1. Co₅Si₃ (#65): GGA-PBEsol calculated band gap 0.00 eV
2. tetragonal MoB: PBEsol+DMFT largest lasting moment of a d shell in the paramagnet 0.052 μB, largest instantaneous moment of a d shell 1.716 μB, mass enhancement of the quasiparticles 1.082
3. CIN (#160): HSE06+D3 bulk modulus 8 GPa
4. Hf₂Pt₆B (#225): GGA-PBEsol energy of formation -0.77 eV/atom
5. LaCu4In (Cmmm), on the lattice of LaPd4In: GGA-PBEsol reflectance at 589 nm 55.26 %, refractive index at 589 nm 1.899, extinction coefficient at 589 nm 2.928, refractive index at 193 nm 0.935, extinction coefficient at 193 nm 1.820
6. MnNi₆Hg (#123): SevenNet-l3i5 (machine-learned potential) shear modulus (Hill average) 48.84 GPa, Young's modulus (Hill average) 132.1 GPa, elastic constant C11 191.5 GPa, elastic constant C12 111.6 GPa, elastic constant C13 137.2 GPa, elastic constant C33 192.8 GPa
7. KHF₂ (#194): GGA-PBEsol shear modulus (Hill average) 5.41 GPa, Young's modulus (Hill average) 15.06 GPa, elastic constant C11 30.01 GPa, elastic constant C12 15.92 GPa, elastic constant C13 18.68 GPa
8. Ta3Cr3C2N4 (P3m1): GGA-PBEsol net moment 0.44 μB/atom
9. Cd₃HgS₄ (#160): PBEsol+D3(BJ) calculated smallest direct gap 0.570 eV
10. CrCl₃ (#221): r²SCAN-L net moment 0.75 μB/atom; vs experimental value: CrCl3 (rhombohedral low-temperature phase, R-3): saturation moment per atom 0.75 μB (in a saturating field, 2 K, magnetization)
11. HfTa2AlC4 (P1): r²SCAN volume 11.1 Å³/atom
12. MgCu₂TiTe₄ (#121): WC volume 28.1 Å³/atom